## BaSrFeBiO6 (space group F-43m), +1% uniaxial strain along [110]
HSE03 results
remark: not the ground state
calculated VBM–CBM gap: 0.00 eV

## rutile HfO<sub>2</sub> (space group No. 136), uniaxial strain ∥ [100]: +3.6%
PBEsol results
lowest ω<sub>opt</sub>(Γ) (< 0 if imaginary): 97.09 1/cm
mean electronic dielectric constant ε<sub>∞</sub>: 4.724
experiment: unstrained HfO2 (phase not stated): electronic permittivity 4 (refractive index squared)

## Ti (space group No. 191), (11-20) in-plane biaxial strain of -1.6%
LDA results
atomic volume: 15.6 Å³ per atom
experiment: unstrained Ti (P63/mmc): volume 17.64 Å³/atom (diffraction)

## ZnTiI<sub>6</sub> (space group No. 148)
PET-MAD-S 1.6 (machine-learned potential) results
ΔH<sub>f</sub>: -0.84 eV atom⁻¹